Simulation summary

B1 InN ([110] axis strained uniaxially by +1.5%) was studied in DFT-PBEsol, where its volume equals 12.6 Å³/atom. When unstrained InN (P63mc) is measured, the volume is 15.39 Å³/atom (diffraction).
Within TPSS, beta-SrCN₂ (under 8 GPa) is found to have a mean electron effective mass of 0.57 m_e.
orthorhombic Rb₂SnBrI₃ (space group #71) was studied in DD-r2SCANH+SOC, where its theoretical smallest direct gap equals 1.418 eV.
hexagonal Ti₄C₂GeAl (space group #187) was studied in DFT-r2SCAN, where its volume equals 13.6 Å³/atom.
Within MS1, trigonal GeSi₂ (space group #164) (under 0.5 GPa) is found to have a volume of 20.8 Å³/atom.
BaCa2I6 (space group P-31m) was studied in DFT-r2SCAN, where its formation energy equals -2.07 eV/atom.
cubic niobium iron phosphide (NbFeP) (space group #216) was studied in DFT-r2SCAN, where its formation energy equals -0.64 eV/atom.
Within B3PW91, tetragonal ordered Cd₀.₂Zn₀.₈Te (space group #119) is found to have a theoretical smallest direct gap of 2.218 eV.
Within PET-MAD-S 1.6 (machine-learned potential), tetragonal intermetallic ScRhAu₂ (space group #123) is found to have an elastic constant C44 of 78.50 GPa, a Poisson's ratio (Hill average) of 0.340, a longitudinal speed of sound in a polycrystal of 3.887 km/s, a transverse speed of sound in a polycrystal of 1.913 km/s and an elastic Debye temperature of 250.4 K.
tetragonal intermetallic CuNiZn₂ (space group #123) was studied in DFT-HSE06, where its theoretical band gap equals 0.00 eV.
Within DFT-PBEsol, trigonal rubidium lithium tin chloride (RbLiSnCl₆) (space group #149) (under 3 GPa) is found to have a static dielectric constant of 6.5.
inverse perovskite Sr₃SnO was studied in DFT-HSE06, where its formation energy equals -1.57 eV/atom.